DFT results

Calculations on Pb₃Hf₂TiO₉ [Cm] with DFT-PBE yield a volume per atom of 14 A^3/atom.
Calculations on yttrium oxyselenide [I4/mmm] with DFT-PBEsol yield a volume per atom of 17 A^3/atom.
Calculations on CdSb [Pbca] with PET-OMat-S (machine-learned potential) yield a volume per atom of 30 A^3/atom. Experiment gives it a volume of 28.46 Å³/atom (diffraction).
Calculations on ScGaAl₂O₆ [Pm] with DFT-PBEsol yield a volume per atom of 10 A^3/atom.
Calculations on Cd₄Zn₄S₆TeSe [Fmm2] with DFT-PBE yield a volume per atom of 25 A^3/atom.
With SevenNet-0 (machine-learned potential), we obtain for β-elemental tin a volume per atom of 29 A^3/atom. Experiment gives it a volume of 27.05 Å³/atom (diffraction).
With DFT-PBEsol, we obtain for Cs₃RbBr₂I₂ [I4mm] a volume per atom of 41 A^3/atom.
Calculations on Be₂Zn₃S₂Te₃ [Cm] with PET-MAD-S 1.6 (machine-learned potential) yield a volume per atom of 23 A^3/atom.
With DFT-PBE, we obtain for SnPb3SeS3 [Pm-3m] a volume per atom of 27 A^3/atom.
Calculations on beta-MgCl2 [P-3m1] with PBE+D3(BJ) yield a volume per atom of 22 A^3/atom. In experiments on it, the volume is 22.68 Å³/atom (diffraction).
Calculations on MgZn₃Se₄ [Pm3̄m] with DFT-PBE yield a volume per atom of 20 A^3/atom.
With DFT-PBE, we obtain for K₆InAs₃ [P2₁/m] a volume per atom of 35 A^3/atom.
Calculations on Cs₂SiCl₃F₃ [Fmm2] with DFT (LDA) yield a volume per atom of 23 A^3/atom.
Calculations on Ga2Al3P4As [Cm] with DFT-PBEsol yield a volume per atom of 21 A^3/atom.
Calculations on kieserite-type ZnH₂SeO₅ with DFT-PBE yield a volume per atom of 11 A^3/atom.
Calculations on LuOBiS₂ [P4/nmm] with r2SCAN+D3(BJ) yield a volume per atom of 21 A^3/atom.